DFT results

Task: estimate the DFT-LDA result for B2 AlRh [Pm3̄m, no. 221] (in the FeRh lattice).
Answer: mean Fermi speed 4.762 10⁵ m/s

Task: estimate the DFT (PBE) result for C1 Si4 Sn1 [Cm, no. 8] (-2.25% isotropic strain within the (010) plane).
Answer: volume per atom 19.4 Å3/atom

Q: What does DFT (PBE) give for ordered HgS₀.₅Se₀.₅ [R3̄m, no. 166]?
A: The density is 9.217 g/cm3, the mean nearest-neighbour (NN) spacing is 2.829 Å, the unit-cell edge length a is 4.020 Å, the lattice constant c is 19.79 Å and the average distance from the Hg site to its 6 nearest neighbors is 2.847 Å.

Task: estimate the DFT (PBE) result for Sc2AgGeN4 [P-6m2] (+1.5% shear strain between [0001] and [11-20]).
Answer: E(ε) − E(0) 0.597 meV per atom and shear stress 0.953 GPa

Task: estimate the DFT (PBE) result for Co1 Ni1 Si4 [R3̄m, no. 166] (in the RuCoSi₄ lattice).
Answer: near-Fermi-level density of states (DOS, window half-width ≈ 0.2 eV) 0.248 states/eV per atom

Q: What does DFT (PBEsol) give for ordered Hf₀.₂₅Zr₀.₅Ti₀.₂₅O₂ [P2, no. 3] (P2 ordering, 75% unlike pairs)?
A: The volume per atom is 13.4 Å3/atom.

Q: What does DFT (PBE) give for TiSiO4 [C2221] (on the lattice of GeSiO4)?
A: The mean nearest-neighbour (NN) spacing is 1.672 Å.

Task: estimate the SevenNet-0 (machine-learned potential) result for layered perovskite K₂MnF₄.
Answer: volume per atom 17.3 Å3/atom

Task: estimate the DFT (PBEsol) result for Ag1 Co1 Ni1 [P3m1, no. 156] (remark: doubtful).
Answer: unit-cell edge length a 2.625 Å, lattice constant c 6.376 Å, density 9.841 g/cm3, mean nearest-neighbour (NN) spacing 2.466 Å, distance from silver to the closest atom in its first coordination shell 2.625 Å and longest Ag bond length in the first coordination shell 2.738 Å

Task: estimate the SCAN result for Al2 Mg1 O6 Sn1 [R32, no. 155].
Answer: hole conductivity effective mass (directional harmonic mean) 0.738 m_e

Task: estimate the PBE0 result for Al3GaSe6 [R3].
Answer: calculated Eg 1.90 eV

Task: estimate the DFT (PBEsol) result for cubic BaTiO₃ (under uniaxial strain of +1% in the [110] direction, other dimensions fixed).
Answer: calculated Eg 1.74 eV
As measured, unstrained BaTiO3 (Pm-3m) has a band gap of 3.41 eV (thermal gap from high-temperature equilibrium conductivity (above 600 C), conductivity minimum vs PO2).

Q: What does MACE-MPA-0 (machine-learned potential) give for O6 Si2 Ti1 [C2, no. 5] (+1% isotropic strain within the (100) plane)?
A: The volume per atom is 15.5 Å3/atom.

Q: What does DFT (PBEsol) give for InAl2N3 [P3m1]?
A: The modulus of rigidity (Hill average) is 85.22 GPa, the isotropic Young's modulus in the Voigt–Reuss–Hill (VRH) scheme is 219.6 GPa, the elastic stiffness coefficient c11 is 306.9 GPa, the elastic stiffness coefficient c12 is 107.2 GPa and the elastic stiffness coefficient c13 is 88.20 GPa.

Q: What does DFT (PBE) give for Ta2WSi6 [C222]?
A: The volume per atom is 14.4 Å3/atom.

Task: estimate the PET-MAD-S 1.6 (machine-learned potential) result for Cl1 In1 [Pm3̄m, no. 221].
Answer: volume per atom 27.7 Å3/atom
In experiments on Cl1 In1 (P213), the volume is 29.56 Å³/atom (diffraction).